First-principles data

## GeSiO4 (P-421m), neutral Si-on-Ge antisite, 24-atom cell
revPBE+D3(BJ) results
computed largest E_g near the Fermi energy: 2.878 eV
computed highest occupied to lowest unoccupied eigenvalue gap: 2.878 eV

## hafnium(IV) silicate (Fmmm, orthorhombic)
TPSS results
remark: doubtful
harmonic average of the effective mass of holes over crystal directions: 1.778 m0

## HfZrSSe3 (P3m1), neutral Se-on-S antisite, under +0.75% of biaxial strain in the (0001) plane, 24-atom cell, from the pure elements
PET-OMat-S+D3(BJ) (machine-learned potential) results
E_f: 0.49 eV

## Sn4PbSrBa2O12 (I4/mmm, tetragonal)
DFT-r2SCAN results
formation enthalpy: -2.27 eV/atom

## MgCd2ZnSe4 (I-4)
DFT-PBEsol results
density: 5.021 g/cm^3
average nearest-neighbor distance: 2.509 Å
a-axis length: 5.931 Å
length of lattice vector c: 11.85 Å
average distance from Se to its 4 nearest neighbors: 2.570 Å

## HfTaSi (Amm2), (010) surface, 3.5 Å film
DFT-PBE results
average nearest-neighbor distance: 2.641 Å
slab thickness between the outermost nuclei: 3.467 Å
min. internuclear distance: 2.590 Å

## MgScGe2 (Amm2)
DFT-PBEsol results
a-axis length: 3.746 Å
b-axis length: 4.041 Å
length of lattice vector c: 9.974 Å
density: 4.719 g/cm^3
average nearest-neighbor distance: 2.665 Å
min. internuclear distance: 2.598 Å

## GaInTe2 (Pm, monoclinic), 2D sheet, 2 layers
PBE+D3(BJ) results
m_e*: 0.26 m0

## W2GeSi3 (Amm2, orthorhombic), neutral Ge monovacancy, 36-atom cell
DFT-PBE results
mean density of states in a window of roughly ±0.4 eV centred on E_F: 0.289 states/eV per atom

## BiZnK (P4/nmm, tetragonal), neutral antisite Bi on the Zn sublattice, 24-atom cell, from the pure elements
PET-OMAD-S (machine-learned potential) results
E_f: 0.59 eV

## Al2NP (11-20) (P3m1, trigonal), 8.7 Å film
PW91 results
electron affinity χ: 3.82 eV

## bismuth chromite (R32, rhombohedral)
DFT-PBEsol results
V/N: 12.6 Å³/atom
experiment: BiCrO3 (C2/c): volume = 11.77 Å³/atom (50 K, diffraction)

## GaIn5Se6 (Cm, monoclinic)
PET-OMAD-S+D3(BJ) (machine-learned potential) results
lowest Γ-point phonon frequency excluding acoustic modes (imaginary reported as negative): 39.15 cm⁻¹

## GeSi4C5 (I-4), Ga substituting for Ge, 1 in 4
PBE+D3(BJ) results
remark: doubtful: it includes the strain energy of another functional's geometry
substitutional energy: 1.16 eV

## Mg2SnGeO6 (R3), In substituting for Sn, 1 in 4
DFT-PBEsol results
M_tot per cell: 1 μB
highest spin magnetic moment among all atomic sites: 0.180 μB

## SnAu2La (1 1 0) (Fm-3m, cubic), 7.7 Å film
DFT-PBE results
E_vac − E_F: 3.78 eV